According to rigid-ion Morse (force field), ZrSi$_2$O$_6$ (C222) (+2.4% biaxial strain parallel to (001)) has a volume of 17.9 Å³ per atom.
According to PET-OMAD-S (machine-learned potential), SnSi2O6 (C2) (-1.5% biaxial strain in the (001) plane) has a volume of 13.8 Å³ per atom.
At the MACE-MPA-0 (machine-learned potential) level, GeSiN$_2$O (Cm) shows a volume of 13.1 Å³ per atom.
At the PBE+U level, Ba$_5$V$_3$Ni$_2$O$_{15}$ (P$\bar{3}$m1) shows a volume of 13.7 Å³ per atom.
According to PBE+D3(BJ), Sc$_3$B$_5$N$_8$ (P3m1) has a volume of 10.5 Å³ per atom.
According to PBEsol, GaIn$_2$As$_3$ (Cmcm) (at a pressure of 1 GPa) has a volume of 24.9 Å³ per atom.
At the MACE-MPA-0 (machine-learned potential) level, Zr$_3$GeO$_8$ (P2/m) shows a volume of 12.4 Å³ per atom. Measurements on Zr3GeO8 (I-42m) find a volume of 10.91 Å³/atom (diffraction).
At the PET-OMat-S (machine-learned potential) level, Rb$_4$ZrSe$_4$ (P$\bar{4}$3m) (+1% biaxial strain parallel to (110)) shows a volume of 39.9 Å³ per atom.